PBE run on IrCoSi4 (R-3m, No. 166) finished: volume = 14.2 Å³/atom
PBEsol run on SnInAg2 (P4/mmm, No. 123), +3% biaxial strain parallel to (001) finished: volume = 20.8 Å³/atom
PBEsol run on SnGaMo3Zr3 (R3, No. 146), ε_[1-100] = +2.25%, uniaxial finished: volume = 18.1 Å³/atom
PBEsol run on Pb5C2Ge2Sn (R3m) finished: volume = 24.8 Å³/atom
PBEsol run on LiCSe2 (P21/c, No. 14) finished: volume = 20.0 Å³/atom
PBEsol run on Ag3Na3O2I2 (P-4m2, No. 115) finished: volume = 19.3 Å³/atom
PBEsol run on Mo3Hf2N5 (R-3m, No. 166) finished: volume = 10.5 Å³/atom
PET-MAD-S 1.6 (machine-learned potential) run on ZnPb2S2Se (Cm, No. 8) finished: volume = 27.2 Å³/atom
PBEsol run on Al6WNb (P4/mmm, No. 123), under 16 GPa finished: volume = 13.9 Å³/atom
MACE-MPA-0 (machine-learned potential) run on Bi2LiNaO6 (R3, No. 146) finished: volume = 13.1 Å³/atom
PBE run on HfSi5C6 (P3m1) finished: volume = 11.4 Å³/atom
PBEsol run on La4B2N5 (C2/m, No. 12), ε_[100] = -1.6%, uniaxial finished: volume = 14.5 Å³/atom
MACE-MPA-0 (machine-learned potential) run on W2ZnCdO8 (P2, No. 3), -3% biaxial strain parallel to (001) finished: volume = 12.1 Å³/atom
PBE run on barium chloride (P-62m, No. 189) finished: volume = 30.4 Å³/atom; vs lab value: BaCl2 (Fm-3m): volume = 32.95 Å³/atom (diffraction)
PET-OMAD-S+D3(BJ) (machine-learned potential) run on SnCdS2 (R3m, No. 160), ε_[1-100] = +0.75%, uniaxial finished: volume = 24.8 Å³/atom
PBEsol run on Ge3Sn3N8 (P-6) finished: volume = 14.2 Å³/atom
PBEsol run on Hf5CO4 (R-3m, No. 166) finished: volume = 11.6 Å³/atom
rigid-ion Morse (force field) run on Zr2GeSiO8 (I-4, No. 82) finished: volume = 10.2 Å³/atom
PBE+U run on Bi2SbFe3O9 (C2/m, No. 12) finished: volume = 12.6 Å³/atom
LDA run on Hg3S2Se (P3m1, No. 156) finished: volume = 26.0 Å³/atom
PET-OMAD-S (machine-learned potential) run on Mo2WC3 (P-6m2, No. 187), under 6 GPa finished: volume = 10.0 Å³/atom
SevenNet-l3i5 (machine-learned potential) run on Ga3P2As (I-4m2, No. 119) finished: volume = 21.7 Å³/atom
PET-OMat-S (machine-learned potential) run on scandium nitride (P63/mmc, No. 194), +1.5% biaxial strain parallel to (0001) finished: volume = 13.9 Å³/atom; vs lab value: unstrained ScN (Fm-3m): volume = 11.39 Å³/atom (diffraction)
rev-vdW-DF2 run on Mo4S3Se3Te2 (P3m1, No. 156) finished: volume = 20.6 Å³/atom
r²SCAN run on ZrTi3O8 (P2/m), -2% biaxial strain in the (010) plane finished: volume = 10.7 Å³/atom
optB88-vdW run on AlTi6SiC4 (P-6m2, No. 187) finished: volume = 12.5 Å³/atom
PBE run on AgLiH2O2 (Pm, No. 6) finished: volume = 11.4 Å³/atom
LDA run on Nb2Zr3N5 (R-3m, No. 166), under 3 GPa finished: volume = 11.0 Å³/atom
GFN1-xTB (tight binding) run on wurtzite CuCl (P63mc) finished: volume = 20.9 Å³/atom; vs lab value: volume = 21.25 Å³/atom (diffraction)
PBE run on SnPbSeTe (R3m, No. 160) finished: volume = 31.5 Å³/atom
GFN1-xTB (tight binding) run on Ga6AlAs6Sb (Cm), -1.6% biaxial strain in the (001) plane finished: volume = 23.9 Å³/atom
PBE run on CoNi3Ge4 (R3) finished: volume = 13.0 Å³/atom